Computed values

* ZnSi3O7 (space group Cc): HSE12s calculated largest gap near EF 6.691 eV, calculated energy gap between occupied and unoccupied states 6.691 eV
* gamma-InSe, 2D slab, 1 layer: r2SCAN+D4 electron affinity χ 4.22 eV [measured: InSe (layered, R3m): electron affinity 4.45 eV (few layers)]
* Hf3Ti2C2N3 (space group No. 44), neutral Ti monovacancy (V_Ti) (next to 4 C and 2 N), 50-atom cell, from the pure elements: r2SCAN meta-GGA E_f 4.83 eV
* UOS (space group No. 129): optPBE-vdW maximum site-projected spin moment 1.924 Bohr magnetons [measured: ordered moment 1.9 μB (for U, 4.2 K)]
* LaRhAgGa2 (space group No. 129), (100) surface plane, 6.5 Å film: r2SCAN+D3(BJ)-ATM+SOC work function 3.68 eV
* K2TiF5 (space group No. 71), (100) surface plane, 4.0 Å film: DFT (PBEsol) net magnetization 0.12 μB per atom
* Ti2Ni2InSb (space group I-42d): PET-OMat-S (machine-learned potential) C44 59.89 GPa, Poisson's ratio (Voigt–Reuss–Hill average) 0.276, longitudinal sound speed in the polycrystalline material 5.343 km/s, shear sound speed (polycrystalline) 2.971 km/s, elastic Debye temperature θD 379.4 K
* PtAu4Ag (space group Cmc21), (010) surface, 22.1 Å film: optPBE-vdW mean density of states in a window of roughly ±0.2 eV centred on EF 0.362 states/eV per atom